First-principles data

orthorhombic W₂MoO₉ (Cmmm, no. 65), -2.25% biaxial strain parallel to (001) by LAK => calculated band gap 0.74 eV
Ta2NbSi6 (C222), -1% biaxial strain in the (001) plane by WC (remark: doubtful: the average over energy may be far from the value at the Fermi level itself, and can even change the other way) => D(E) averaged from about 0.2 eV below to about 0.2 eV above EF 0.387 states/eV per atom
pyrite-type PtBi2 (Pa-3) by GGA-PBE (remark: without LO-TO splitting) => top zone-centre optical mode 134 cm⁻¹
trigonal ordered In₀.₂₅Ga₀.₇₅Se₀.₅S₀.₅ (P3m1, no. 156), +1.5% [11̄00] uniaxial strain by PBE+D3(BJ) => average volume per atom 24.4 Å³/atom
phenacite-type Ge₃N₄, +1% (0001) biaxial strain, out-of-plane dimension fixed by GGA-PBE (remark: doubtful) => strain energy per atom 2.920 meV atom⁻¹
rhombohedral InPbTe (R3̄m, no. 166) by LDA (remark: without LO-TO splitting) => top zone-centre optical mode 175 cm⁻¹
rhombohedral Ta₅CN₄ (R3̄m, no. 166) by SevenNet-l3i5 (machine-learned potential) => average volume per atom 10.9 Å³/atom
orthorhombic SnWO₅ (Pmc2₁, no. 26), +0.8% biaxial strain parallel to (100) by GGA-PBE => strain energy per atom -0.182 meV atom⁻¹, average in-plane stress (tensile positive) 0.168 GPa
PbSiO4 (I-4) by GGA-PBEsol => electron band mass 0.78 m_e
orthorhombic ordered In₀.₅Al₀.₅P₀.₅As₀.₅ (Pmm2, no. 25) by r²SCAN => average volume per atom 24.2 Å³/atom
Ba3CoV2O9 (P-3m1) by PBE+U => formation enthalpy -2.68 eV per atom
monoclinic ordered CdS₀.₂₅Se₀.₇₅ (Pm, no. 6) by SevenNet-0 (machine-learned potential) => formation enthalpy -0.63 eV per atom
defect chalcopyrite ZnGa₂S₄, -1% biaxial strain parallel to (001) by GGA-PBE => calculated min. direct gap 2.290 eV
cubic ZrSiO₄ (F4̄3m, no. 216), at the lattice parameters of TiSiO₄ by GGA-PBE => lowest ω_opt(Γ) (< 0 if imaginary) -228.3 cm⁻¹
trigonal ScAlSb₂ (P3m1, no. 156) by PET-OMat-S (machine-learned potential) => formation enthalpy -0.25 eV per atom
CsCl-type LiAg (Pm3̄m, no. 221) by AM05 => average volume per atom 15.1 Å³/atom [observed: volume 15.90 Å³/atom (diffraction)]